DFT results

Task: estimate the DFT-r2SCAN result for RbFe4S5 (C2/m).
Answer: largest atomic magnetic moment 3.12 Bohr magnetons, saturation magnetisation μ_0M_s 0.00 T and ferromagnetic stabilization energy relative to the lowest competing magnetic order -384 meV per magnetic atom

Q: What does DFT-PBE give for Nb₂VAu (Ama2)?
A: The largest atomic magnetic moment is 0.80 Bohr magnetons, the saturation magnetisation μ_0M_s is 0.19 T, the magnitude of the spin polarization at the Fermi level is 36 % and the ferromagnetic stabilization energy relative to the lowest competing magnetic order is 20 meV per magnetic atom.

Q: What does DFT-PBE give for Fe2NiP (I-4)?
A: The largest atomic magnetic moment is 2.23 Bohr magnetons, the saturation magnetisation μ_0M_s is 1.00 T, the magnitude of the spin polarization at the Fermi level is 31 % and the ferromagnetic stabilization energy relative to the lowest competing magnetic order is 42 meV per magnetic atom.

Task: estimate the DFT-r2SCAN result for MnFe₂IrO₈ (Imm2) (remark: the magnetic order is undecided).
Answer: largest atomic magnetic moment 3.57 Bohr magnetons, saturation magnetisation μ_0M_s 0.18 T, magnitude of the spin polarization at the Fermi level 5 % and ferromagnetic stabilization energy relative to the lowest competing magnetic order -8 meV per magnetic atom

Q: What does DFT-r2SCAN give for Ac₄Cu₃RhO₁₂ (C2/m) (remark: the magnetic order is undecided)?
A: The largest atomic magnetic moment is 0.66 Bohr magnetons, the saturation magnetisation μ_0M_s is 0.10 T and the magnitude of the spin polarization at the Fermi level is 68 %.

Task: estimate the DFT-r2SCAN result for Hf₂MnIr (R3̄m).
Answer: largest atomic magnetic moment 3.25 Bohr magnetons, saturation magnetisation μ_0M_s 0.46 T, magnitude of the spin polarization at the Fermi level 7 % and ferromagnetic stabilization energy relative to the lowest competing magnetic order 3 meV per magnetic atom

Task: estimate the DFT-PBE result for CsNi2PdS4 (Cmmm).
Answer: largest atomic magnetic moment 0.34 Bohr magnetons, saturation magnetisation μ_0M_s 0.06 T and ferromagnetic stabilization energy relative to the lowest competing magnetic order 3 meV per magnetic atom

Q: What does r2SCAN+rVV10 give for Ti2Os2Be (I4/mmm)?
A: The largest atomic magnetic moment is 0.41 Bohr magnetons, the saturation magnetisation μ_0M_s is 0.20 T, the magnitude of the spin polarization at the Fermi level is 12 % and the ferromagnetic stabilization energy relative to the lowest competing magnetic order is 10 meV per magnetic atom.

Task: estimate the DFT-PBE result for La5Sn3I (P63/mcm).
Answer: largest atomic magnetic moment 0.25 Bohr magnetons, saturation magnetisation μ_0M_s 0.07 T, magnitude of the spin polarization at the Fermi level 41 % and ferromagnetic stabilization energy relative to the lowest competing magnetic order 14 meV per magnetic atom

Q: What does DFT-r2SCAN give for GdPdIn (P6̄2m)?
A: The largest atomic magnetic moment is 7.15 Bohr magnetons, the saturation magnetisation μ_0M_s is 1.31 T, the magnitude of the spin polarization at the Fermi level is 11 % and the ferromagnetic stabilization energy relative to the lowest competing magnetic order is 7 meV per magnetic atom.

Q: What does DFT-PBE give for Cs2ReI6 (Fm-3m)?
A: The largest atomic magnetic moment is 2.03 Bohr magnetons, the saturation magnetisation μ_0M_s is 0.00 T and the ferromagnetic stabilization energy relative to the lowest competing magnetic order is -15 meV per magnetic atom.

Task: estimate the DFT-r2SCAN result for La₄Cu₃MoO₁₂ (R3m) (remark: the magnetic order is undecided).
Answer: largest atomic magnetic moment 0.55 Bohr magnetons, saturation magnetisation μ_0M_s 0.04 T and ferromagnetic stabilization energy relative to the lowest competing magnetic order -47 meV per magnetic atom

Q: What does r2SCAN+U give for VTcCl₅F (P1)?
A: The largest atomic magnetic moment is 2.12 Bohr magnetons, the saturation magnetisation μ_0M_s is 0.00 T and the ferromagnetic stabilization energy relative to the lowest competing magnetic order is -45.2 meV per magnetic atom.

Task: estimate the DFT-r2SCAN result for Ca2MnGe2 (I41/amd).
Answer: largest atomic magnetic moment 3.92 Bohr magnetons, saturation magnetisation μ_0M_s 0.01 T, magnitude of the spin polarization at the Fermi level 35 % and ferromagnetic stabilization energy relative to the lowest competing magnetic order -297 meV per magnetic atom

Q: What does r2SCAN+rVV10 give for CrHfF6 (I4/mmm)?
A: The largest atomic magnetic moment is 3.14 Bohr magnetons, the saturation magnetisation μ_0M_s is 0.00 T and the ferromagnetic stabilization energy relative to the lowest competing magnetic order is -1 meV per magnetic atom.

Task: estimate the DFT-r2SCAN result for Li₃Ni₂In₃O₈ (F222).
Answer: largest atomic magnetic moment 1.62 Bohr magnetons, saturation magnetisation μ_0M_s 0.00 T and ferromagnetic stabilization energy relative to the lowest competing magnetic order -57 meV per magnetic atom

Q: What does r2SCAN+U give for BiMn₄O₃(SeO₃)₃ (P1) (remark: the magnetic order is undecided)?
A: The largest atomic magnetic moment is 4.14 Bohr magnetons, the saturation magnetisation μ_0M_s is 0.00 T and the ferromagnetic stabilization energy relative to the lowest competing magnetic order is -8 meV per magnetic atom.

Measurements on EuAu5 (P6/mmm) find an ordered moment of 7 μB (single crystal, for Eu, 2 K, saturation magnetisation) and a saturation moment per atom of 1.167 μB (single crystal, 2 K, saturation magnetisation).
Task: estimate the DFT-PBE result for EuAu₅ (P6/mmm).
Answer: largest atomic magnetic moment 6.80 Bohr magnetons, saturation magnetisation μ_0M_s 0.63 T, magnitude of the spin polarization at the Fermi level 37 % and ferromagnetic stabilization energy relative to the lowest competing magnetic order 5 meV per magnetic atom

Q: What does DFT-r2SCAN give for LaCo₃B₂ (Cmcm)?
A: The largest atomic magnetic moment is 1.38 Bohr magnetons, the saturation magnetisation μ_0M_s is 0.34 T, the magnitude of the spin polarization at the Fermi level is 9 % and the ferromagnetic stabilization energy relative to the lowest competing magnetic order is 0.0 meV per magnetic atom.

Task: estimate the r2SCAN+U result for FeMoO4 (I-4m2).
Answer: largest atomic magnetic moment 3.33 Bohr magnetons, saturation magnetisation μ_0M_s 0.00 T and ferromagnetic stabilization energy relative to the lowest competing magnetic order -5 meV per magnetic atom

Task: estimate the DFT-r2SCAN result for Rb2OsO4 (I4/mmm).
Answer: largest atomic magnetic moment 0.47 Bohr magnetons, saturation magnetisation μ_0M_s 0.14 T, magnitude of the spin polarization at the Fermi level 77 % and ferromagnetic stabilization energy relative to the lowest competing magnetic order 0.0 meV per magnetic atom

Q: What does DFT-PBE give for YFe₂Co₂ (I4/mmm)?
A: The largest atomic magnetic moment is 2.47 Bohr magnetons, the saturation magnetisation μ_0M_s is 1.11 T, the magnitude of the spin polarization at the Fermi level is 29 % and the ferromagnetic stabilization energy relative to the lowest competing magnetic order is 47 meV per magnetic atom.

Q: What does r2SCAN+U give for LiNiRuO4 (Imma)?
A: The largest atomic magnetic moment is 1.55 Bohr magnetons, the saturation magnetisation μ_0M_s is 0.16 T, the magnitude of the spin polarization at the Fermi level is 100 % and the ferromagnetic stabilization energy relative to the lowest competing magnetic order is -116.1 meV per magnetic atom.

Task: estimate the DFT-r2SCAN result for NaMn₂AsSe (P4mm).
Answer: largest atomic magnetic moment 4.00 Bohr magnetons, saturation magnetisation μ_0M_s 0.00 T and ferromagnetic stabilization energy relative to the lowest competing magnetic order -459.5 meV per magnetic atom